- orthorhombic NbMoO5 (No. 38), -1.5% strain applied along the [001] axis: r²SCAN density of states within about 0.2 eV of the Fermi level 0.156 states/eV per atom, spin polarisation near the Fermi level 65.89 %, largest spin moment on one atom 0.811 μB
- orthorhombic Fe2Al5Si5 (No. 63): GGA-PBE volume 14.8 Å³/atom
- trigonal CdMg3S2Se2 (No. 156): GGA-PBEsol formation energy -1.13 eV/atom
- triclinic Te5Se7 (No. 1), biaxially strained by +2% in the (001) plane, cell otherwise fixed: GGA-PBE calculated band gap 0.00 eV
- monoclinic PbGeO2 (No. 8): DFT-LDA electron effective mass 0.54 m_e
- Ruddlesden–Popper Sr3Ir2O7 (No. 68): GGA-PBEsol (remark: doubtful) density of states within about 0.4 eV of the Fermi level 0.513 states/eV per atom
- hexagonal BN: HSE06@PBE calculated smallest direct gap 4.850 eV [measured: BN (hexagonal layered, P63/mmc): smallest direct gap 6.36 eV (film, 300 K, photocurrent excitation spectroscopy)]
- tetragonal ScBa2TaO6 (No. 123), ordered, space group P4/mmm, 67% unlike pairs: HSE calculated band gap 4.41 eV [measured: ScBa2TaO6 (Fm-3m): band gap 4.66 eV (powder, diffuse reflectance)]
- CuSe (P63mc): MS2 density of states within about 0.2 eV of the Fermi level 0.695 states/eV per atom, mean Fermi velocity 4.784 10⁵ m/s
- Mg3Pb3Zn2S8 (C2/m): GGA-PBEsol (remark: doubtful: the cell isn't fully relaxed) hole mass (harmonic mean over directions) 0.372 m_e
- tetragonal Zn5Se4Te (No. 119), biaxial ε∥ = +2%, (100) plane: Stillinger-Weber (force field) energy relative to the unstrained cell 7.450 meV/atom, mean in-plane stress, positive in tension 2.434 GPa
- tetragonal ZrTiO4 (No. 119), biaxial ε∥ = +3%, (001) plane: WC energy relative to the unstrained cell 18.56 meV/atom, mean in-plane stress, positive in tension 7.812 GPa